tetragonal Mn$_3$Se$_2$ (P4mm, #99) (+2.25% shear strain between [100] and [001]) was studied in WC, where its net magnetic moment μ equals 1.52 μB/atom.
Within MACE-MPA-0 (machine-learned potential), monoclinic HgZnSe$_2$ (P2, #3) is found to have an average volume per atom of 24.3 Å³/atom.
cubic AlN (Fm$\bar{3}$m, #225) was studied in DFT (PBE), where its calculated E$_g$ (direct) equals 5.405 eV. Experiment gives AlN (F-43m) a smallest direct gap of 5.93 eV (film, spectroscopic ellipsometry).
trigonal VPt$_3$Se$_8$ (P$\bar{3}$m1, #164) (+2% uniaxial strain along [1-100]) was studied in DFT (PBE), where its calculated energy gap equals 0.00 eV.
Ga6N5As (Cm) was studied in DFT (PBEsol), where its E$_{form}$ equals -0.34 eV per atom.
Within PET-OMAD-S+D3(BJ) (machine-learned potential), trigonal InGa$_3$Se$_3$S (P3m1, #156) (+2.25% biaxial strain in the (0001) plane) is found to have an average volume per atom of 23.9 Å³/atom.
Within DFT (PBEsol), PtNi3SiGe3 (Pm) is found to have a mean density of states in a window of roughly ±0.2 eV centred on E$_F$ of 0.317 states/eV per atom.
Within DFT (PBEsol), monoclinic PdP$_6$H$_{12}$O$_4$ (C2/m, #12) is found to have a mean density of states in a window of roughly ±0.4 eV centred on E$_F$ of 0.139 states/eV per atom.
trigonal In$_2$HfMnSi$_2$ (P$\bar{3}$m1, #164) was studied in SevenNet-0 (machine-learned potential), where its average volume per atom equals 18.5 Å³/atom.
Within GFN1-xTB (tight binding), B3 AlAs (+0.75% uniaxial strain along [111]) (remark: without LO-TO splitting) is found to have an ω$_{max}$(Γ) of 336 cm-1. As measured, unstrained AlAs (zinc blende, F-43m) has a highest zone-centre phonon of 363 cm⁻¹ (Raman).
Within MACE-MPA-0 (machine-learned potential), 1T-PdTe$_2$ (at 3 GPa) is found to have an average volume per atom of 24.1 Å³/atom. Experimentally, PdTe2 (P-3m1) at ambient pressure has a volume of 23.90 Å³/atom (113 K, diffraction).
hexagonal Ta$_5$MoN$_6$ (P$\bar{6}$m2, #187) was studied in PET-OMat-S (machine-learned potential) (remark: without LO-TO splitting), where its ω$_{max}$(Γ) equals 609 cm-1.
Within r2SCAN meta-GGA, monoclinic Ca$_2$Si$_2$AsP$_2$Cl$_3$ (Cm, #8) (remark: doubtful: it includes the strain energy of another functional's geometry) is found to have an E$_{form}$ of -0.93 eV per atom.
InAlO3 (R3c) was studied in AM05, where its average volume per atom equals 10.2 Å³/atom.
rock-salt VC (Fm$\bar{3}$m, #225) was studied in PET-OMat-S (machine-learned potential), where its Hill-averaged shear modulus G$_H$ equals 215.1 GPa, its aggregate Young's modulus Y (VRH) equals 511.7 GPa, its stiffness matrix element C11 equals 595.5 GPa, its stiffness matrix element C12 equals 113.9 GPa, its stiffness matrix element C44 equals 199.6 GPa and its VRH Poisson's ratio equals 0.189. When VC (Fm-3m) is measured, the shear modulus is 159 GPa, the Young's modulus is 422 GPa and the Poisson's ratio is 0.22 (298 K).
A sheet of HfTiS6 (+1% biaxial strain in its plane) was studied in DFT (PBE) (remark: doubtful), where its VBM depth below vacuum equals 5.80 eV.
Within DFT (PBE), orthorhombic NbFeSi (Pnma, #62) is found to have an E$_{form}$ of -0.61 eV per atom.
Within DFT (PBEsol), monoclinic InGa$_2$Al$_3$P$_6$ (Pm, #6) is found to have an average volume per atom of 21.1 Å³/atom.
Within EAM (force field), tetragonal Mo$_6$PtAl (P$\bar{4}$m2, #115) (-1.5% uniaxial strain along [100]) is found to have a strain energy per atom of 3.861 meV per atom and a σ (uniaxial, tension positive) of -5.103 GPa.
Within r2SCAN meta-GGA, orthorhombic PtCuAsS$_2$ (Cmc2$_1$, #36) is found to have a lattice constant a of 3.768 angstrom, a b-axis length of 15.82 angstrom, a unit cell dimension c of 5.871 angstrom, a ρ$_{calc}$ of 7.547 g/cm³, an average nearest-neighbor distance of 2.290 angstrom and a shortest As–neighbor distance in the first coordination shell of 2.277 angstrom. When it is measured, a = 3.756, b = 15.876, c = 5.852 Å (diffraction, on the paper's own axes). When PtCuAsS2 (daomanite, Ama2) is measured, the density is 7.57 g/cm³.
trigonal Ga$_2$PAs (P3m1, #156) was studied in GW (G₀W₀@PBE), where its calculated energy gap equals 1.41 eV. Measurements on GaP0.5As0.5 (alloy, F-43m) find a band gap of 2.05 eV.
Within MACE-MPA-0 (machine-learned potential), tetragonal MgIn$_2$TiO$_6$ (P4/mmm, #123) is found to have an average volume per atom of 12.1 Å³/atom.
cooperite (PtS) was studied in DFT (PBE), where its lattice constant a equals 3.530 angstrom, its unit cell dimension c equals 6.108 angstrom, its ρ$_{calc}$ equals 9.913 g/cm³ and its average nearest-neighbor distance equals 2.334 angstrom. Experiment gives PtS (P42/mmc) a = 3.47, c = 6.12 Å (cooperite) and a density of 10.25 g/cm³ (tetragonal, 298 K).
Within DFT (PBEsol), Cs2Ge2Cl3Br3 (Cm) is found to have a lowest zone-centre optic mode frequency (negative when imaginary) of 27.57 cm-1.